First-principles data

| compound | space group | system | theory | remark | result | measured |
|---|---|---|---|---|---|---|
| hexagonal B2Ti | - | - | SevenNet-0 (machine-learned potential) | - | volume 9 Å^3/atom | volume = 8.55 Å³/atom (diffraction) |
| HgZnSe2 | P3m1 | - | Stillinger-Weber (force field) | - | volume 25 Å^3/atom | - |
| HfZr3Se6S2 | - | sheet | DFT (r2SCAN) | - | E_vac − E_CBM 5.2 eV | - |
| Mg5ZnS6 | R3 | - | SevenNet-l3i5 (machine-learned potential) | - | min. optical phonon freq. at Γ (imag. as negative) 83.04 cm^-1 | - |
| Fe3O6Te | R3 | - | CHGNet 0.3.0 (machine-learned potential) | without LO-TO splitting | highest phonon wavenumber at q = 0 (without LO–TO splitting) 584 cm^-1 | - |
| Li8OS3 | Pm-3m | biaxial ε_∥ = +2.25%, (001) plane | DFT (PBEsol) | - | m_e* 0.46 m_0 | - |
| Cs2PbZnBr6 | I4/m | - | DFT (PBE) | doubtful | hole effective mass (harmonic mean over directions) 0.735 m_0 | - |
| Al8SSe5Te2 | Pm | uniaxial strain ∥ [100]: +3% | PBE+D3(BJ) | - | unit-cell parameter a 6.749 Å; b-axis length 3.773 Å; c-axis length 16.46 Å; crystal density 3.558 g/cm^3; mean NN distance 2.472 Å; distance from selenium to the closest atom in its first coordination shell 2.459 Å | - |